DFT-r2SCAN run on Sr2CaRuO6 in I4/m finished: magnetic moment per atom = 0.20 μB per atom
DFT-HSE06 run on L10 CoPt in P4/mmm (remark: doubtful: it relaxed to a cell whose proportions differ from the given one's by over 8%) finished: magnetic moment per atom = 1.30 μB per atom; vs experiment: net moment = 1.2 μB/atom